DFT results

CoGeTi [P63/mmc] by MACE-MPA-0 (machine-learned potential) → VRH shear modulus G 60.13 GPa, VRH Young's modulus 161.6 GPa, total-energy difference E − E_P-62m 45.12 meV per atom, Poisson's ratio (Hill) 0.344, longitudinal wave velocity of the polycrystalline aggregate 5.888 km s⁻¹, transverse elastic wave velocity in the polycrystal 2.874 km s⁻¹
As4In8N3Sb [P3m1] by MACE-MPA-0 (machine-learned potential) → VRH shear modulus G 17.97 GPa, VRH Young's modulus 49.08 GPa, elastic constant C11 83.18 GPa, elastic constant C12 47.60 GPa, elastic constant C13 45.77 GPa, elastic constant C33 106.8 GPa
CoCr3 [Pm-3n] by DFT-LDA (remark: doubtful) → VRH shear modulus G 135.6 GPa, VRH Young's modulus 353.4 GPa, elastic constant C11 543.4 GPa, elastic constant C12 177.3 GPa, elastic constant C44 110.8 GPa, Poisson's ratio (Hill) 0.303
Br3RbYb [Pm-3m] by r2SCAN meta-GGA (remark: 4f levels left out) → VRH shear modulus G 13.78 GPa, VRH Young's modulus 35.04 GPa, elastic constant C11 59.21 GPa, elastic constant C12 8.81 GPa, elastic constant C44 8.97 GPa
MoRh5RuTa [Pmm2] by SevenNet-0 (machine-learned potential) → VRH shear modulus G 58.15 GPa, VRH Young's modulus 161.7 GPa, Poisson's ratio (Hill) 0.390, longitudinal wave velocity of the polycrystalline aggregate 5.069 km s⁻¹, transverse elastic wave velocity in the polycrystal 2.152 km s⁻¹, Debye temperature derived from elastic moduli 295.3 K
Co3Ni3Pt2 [R3m] by PET-OMat-S (machine-learned potential) → VRH shear modulus G 98.37 GPa, VRH Young's modulus 255.4 GPa, elastic constant C11 383.6 GPa, elastic constant C12 150.5 GPa, elastic constant C13 117.5 GPa, elastic constant C33 361.6 GPa
MgMn4S4Te [I-4m2] by MACE-MPA-0 (machine-learned potential) → VRH shear modulus G 12.45 GPa, VRH Young's modulus 34.07 GPa, elastic constant C11 65.49 GPa, elastic constant C12 27.99 GPa, elastic constant C13 38.35 GPa, elastic constant C33 48.87 GPa
Al9SrV2 [P6/mmm] by PET-OMat-S (machine-learned potential) → VRH shear modulus G 49.42 GPa, VRH Young's modulus 121.8 GPa, elastic constant C11 181.9 GPa, elastic constant C12 62.64 GPa, elastic constant C13 31.87 GPa, elastic constant C33 102.8 GPa
BaSrTe2 [P4/mmm] by DFT-LDA → VRH shear modulus G 20.92 GPa, VRH Young's modulus 52.80 GPa, elastic constant C11 63.49 GPa, elastic constant C12 37.72 GPa, elastic constant C13 9.66 GPa
CrMo11 [Cmmm] by PET-OMat-S (machine-learned potential) → VRH shear modulus G 108.5 GPa, VRH Young's modulus 283.5 GPa, Poisson's ratio (Hill) 0.306, longitudinal wave velocity of the polycrystalline aggregate 6.260 km s⁻¹, transverse elastic wave velocity in the polycrystal 3.309 km s⁻¹, Debye temperature derived from elastic moduli 442.0 K
HgPb3S3Se [Pmmm] by PET-MAD-S 1.6 (machine-learned potential) → VRH shear modulus G 16.82 GPa, VRH Young's modulus 45.86 GPa, Poisson's ratio (Hill) 0.363, longitudinal wave velocity of the polycrystalline aggregate 3.145 km s⁻¹, transverse elastic wave velocity in the polycrystal 1.459 km s⁻¹, Debye temperature derived from elastic moduli 164.7 K
Ga2SSe3Zn [P1] by PET-OMat-S+D3(BJ) (machine-learned potential) → VRH shear modulus G 28.06 GPa, VRH Young's modulus 69.48 GPa, Poisson's ratio (Hill) 0.238, longitudinal wave velocity of the polycrystalline aggregate 4.083 km s⁻¹, transverse elastic wave velocity in the polycrystal 2.394 km s⁻¹, Debye temperature derived from elastic moduli 278.1 K
CuPt4Zn3 [I4/mmm] by PET-OMat-S (machine-learned potential) → VRH shear modulus G 61.27 GPa, VRH Young's modulus 164.7 GPa, elastic constant C11 251.5 GPa, elastic constant C12 133.8 GPa, elastic constant C13 155.4 GPa, elastic constant C33 200.1 GPa
ordered MgS0.25Te0.75 [R3m] by MACE-MPA-0 (machine-learned potential) → VRH shear modulus G 14.14 GPa, VRH Young's modulus 38.18 GPa, elastic constant C11 65.88 GPa, elastic constant C12 33.88 GPa, elastic constant C13 27.47 GPa, elastic constant C33 73.18 GPa
gadolinium aluminum garnet (Gd3Al5O12) by GGA-PBEsol → VRH shear modulus G 101.5 GPa, VRH Young's modulus 256.0 GPa, elastic constant C11 315.4 GPa, elastic constant C12 109.7 GPa, elastic constant C44 100.7 GPa, max. atomic spin moment m_s 6.872 μ_B
t-selenium by DFT-LDA (remark: doubtful: it relaxed to a cell whose proportions differ from the given one's by over 8%) → VRH shear modulus G 26.31 GPa, VRH Young's modulus 64.90 GPa, elastic constant C11 54.84 GPa, elastic constant C12 15.59 GPa, elastic constant C13 38.30 GPa [observed: shear modulus = 6.6 GPa (trigonal gray, polycrystal), Young's modulus = 23.4 GPa (hexagonal, isotropic average from single-crystal elastic constants, ultrasonics), C11 = 18.7 GPa (hexagonal, single crystal, 300 K), C12 = 6.6 GPa (at room temperature, on a single crystal), C13 = 26.2 GPa (hexagonal, single crystal, 300 K)]